r2SCAN with HSE06 band edges predicts that scandium-site magnesium (Mg_Sc) in ScAlO₃ perovskite (Pnma) (in the growth that favours it most) (remark: further charges may be stable) has a formation energy ΔEf with the Fermi level at the center of the bandgap of -0.32 eV.

r2SCAN predicts that Ti-Ni glass (42 at.% Ni, balance Ti) (remark: a learned potential made the glass) has an elastic modulus of 99.685 GPa.

r2SCAN gives quadruple perovskite CaCu₃Ti₄O₁₂ (at 300 K) a wavenumber below which vibrational modes carry 50% of the heat current of 101 cm⁻¹ and a wavenumber below which vibrational modes carry 90% of the heat current of 264 cm⁻¹.

r2SCAN with HSE06 band edges gives tantalum-site tungsten (W_Ta) in M-HoTaO₄ (in the growth that favours it most) (remark: further charges may be stable) a formation energy ΔEf with the Fermi level at the center of the bandgap of -0.68 eV.

r2SCAN + spin-orbit coupling predicts that Mn₅FeCo₄ (P4/mmm) has a magneto-crystalline anisotropy energy density K_MCA of -0.16 MJ/m³ and an anisotropy energy E_ani of -0.012 meV per magnetic atom.

r2SCAN with HSE06 band edges predicts that bismuth-site tin (Sn_Bi) in Bi₃ScO₆ (R3̄) (in the growth that favours it most) has a formation energy at the VBM for charge state +1 of -0.80 eV.

HSE06 gives titanium-site phosphorus (P_Ti) in amorphous TiO₂ (mean over sites) (remark: this method failed its lab check; a learned potential made the glass; the carrier often lies away from the defect) a (0/-) defect level above the top of the valence band of 3.58 eV, a (0/-) defect level below the bottom of the conduction band of 0.66 eV, a (+/-) defect level above the top of the valence band of 3.51 eV and a (+/-) defect level below the bottom of the conduction band of 0.73 eV.

r2SCAN gives Ce₃NiPt₂Pb₂Sn (Amm2) an average atomic basin volume of cerium from Bader analysis of 20.9 Å3, an average atomic basin volume of nickel from Bader analysis of 16.3 Å3, an average atomic basin volume of platinum from Bader analysis of 27.2 Å3, an average atomic basin volume of lead from Bader analysis of 26.6 Å3 and an average atomic basin volume of tin from Bader analysis of 23.6 Å3.

HSE06 + spin-orbit coupling predicts that SrYAgSe₃ (Cmcm) has a ratio of electrical conductivity to relaxation time at 900 K without doping of 1.2e-05 ×10¹⁸ per Ω m s.

r2SCAN predicts that AgRhSnS4 (Imma) has a m* (hole polaron) of 1.0 m_e.

r2SCAN predicts that NiPtSn₂ (P3̄m1) has a Pt-site Vzz of -23.5 ×10²¹ V/m² and a Pt quadrupolar asymmetry parameter ηQ of 0.00.

r2SCAN+rVV10 gives La₄AsS₂ (Cmcm) a total DOS at the Fermi energy of 0.52 per eV per atom and a bare Sommerfeld coefficient of 8.68 mJ/(mol K²).

r2SCAN+rVV10 predicts that CuNb₂Se₄S₂ (C2/m) has a Cu-site Vzz of -0.60 ×10²¹ V/m², a Cu quadrupolar asymmetry parameter ηQ of 0.19, a magnitude of CQ(Cu) of 3.19 MHz, a highest zero-field quadrupole resonance frequency of the Cu nuclei of 1.61 MHz, a Nb-site Vzz of 5.31 ×10²¹ V/m² and a Nb quadrupolar asymmetry parameter ηQ of 0.54.

r2SCAN+rVV10 gives Ba₄PdP (P2/m) an unscreened plasma frequency of 1.04 eV, a root mean square (RMS) electron velocity on the Fermi surface of 2.03 ×10⁵ m/s, a ρλ of 101 ×10⁻¹⁶ Ω m², a minimum plasma frequency of 0.70 eV, a maximum plasma frequency of 1.34 eV and a ρλ product along the best axis of 64.4 ×10⁻¹⁶ Ω m².

r2SCAN gives iridium-193 Mössbauer spectra of Mg₅Ir₂AgIn₂ (P4/mbm) a quadrupole splitting ΔEQ of Ir of 0.76 mm/s, an Ir-site Vzz of 4.83 ×10²¹ V/m² and an Ir quadrupolar asymmetry parameter ηQ of 0.30.

r2SCAN predicts that Zn₂PN₃ (Cmc2₁) has a refractive index na (E ∥ a) of 2.239 and a refractive index for light polarized along the b axis of 2.237.

r2SCAN+D3 predicts that amorphous Se-Sb (16 at.% Sb, balance Se) (remark: a learned potential made the glass; the network and its density may be an artifact of the potential) has a formation energy per atom (ΔEf) of -0.014 eV atom⁻¹.

r2SCAN + spin-orbit coupling predicts that BeP2 (P41212) has an intrinsic Seebeck coefficient at 900 K of -19 μV K⁻¹.

r2SCAN gives Ca₄DyO(BO₃)₃ (Cm) (at 300 K) a wavenumber below which vibrational modes carry 50% of the heat current of 74 cm⁻¹ and a wavenumber below which vibrational modes carry 90% of the heat current of 268 cm⁻¹.

r2SCAN gives LaYGaGe (Amm2) a distance to the convex hull of 54 meV per atom, a cohesive energy Ec of 4.55 eV atom⁻¹, a total DOS at the Fermi energy of 0.46 per eV per atom and a bare Sommerfeld coefficient of 4.28 mJ/(mol K²).

r2SCAN predicts that a NbN contact to AlGaN₂ (0001̄) has an interface energy E_int of 0.44 J/m2.

r2SCAN + spin-orbit coupling gives CrFe (P4/nmm) a magneto-crystalline anisotropy energy density K_MCA of -1.31 MJ/m³ and an anisotropy energy E_ani of -0.10 meV per magnetic atom.

r2SCAN gives Mo₅CrGa₂ (P4̄m2) a Curie temperature of 221 K.

G0W0 from HSE06 predicts that BiCu3S3 (P212121) (on the r2SCAN structure) has a calculated smallest valence-to-conduction band separation at the same k-point of 2.02 eV. When BiCu3S3 (P212121) is measured, the smallest direct gap is 1.18 eV (film, 80 K, optical absorption onset).

r2SCAN+rVV10 with HSE06 band edges gives antimony-site tellurium (Te_Sb) in Ba₄TiSb₄ (P4₂/nmc) (in the growth that favours it most) (remark: further charges may be stable) a formation energy at the VBM for charge state -1 of 1.98 eV.

r2SCAN + spin-orbit coupling gives Mn₂VGa (P4/mmm) an orbital moment of Mn for c-axis magnetisation of 0.010 Bohr magnetons, an orbital moment of Ga for c-axis magnetisation of -0.004 Bohr magnetons, a Mn orbital magnetic moment (spin quantization axis along a) of 0.010 Bohr magnetons and a Ga orbital magnetic moment (spin quantization axis along a) of -0.001 Bohr magnetons.

r2SCAN + spin-orbit coupling predicts that Fe₃Pt (Pmmm) has an orbital moment of Pt for c-axis magnetisation of 0.099 Bohr magnetons.

r2SCAN predicts that TiVRu₂ (Fm3̄m) has an antiferromagnetic transition temperature of 37 K, a mean-field estimate of the ordering temperature of 59 K, a Curie–Weiss temperature of -42 K, a magnon bandwidth W of 99 meV and a highest magnon speed of 36 km/s.

r2SCAN gives BaLa₂Ir (R3m) a total DOS at the Fermi energy of 0.68 per eV per atom and a bare Sommerfeld coefficient of 6.44 mJ/(mol K²).

HSE06 + spin-orbit coupling gives 2H-MoSeS (P63mc) an undoped electrical conductivity over relaxation time along the a axis at 600 K of 2e-05 ×10¹⁸ per Ω m s and a ratio of c-axis electrical conductivity to relaxation time at 600 K without doping of 1.6e-05 ×10¹⁸ per Ω m s.

r2SCAN+rVV10 predicts that SnHPO₃ (Cc) has a phonon contribution to the Helmholtz free energy (T = 600 K) of 0.0 meV per atom.

r2SCAN predicts that TaV₂B₄ (Immm) has a minimum Drude plasma frequency over polarization directions of 4.62 eV and a first (lowest) plasmon energy of 23.06 eV.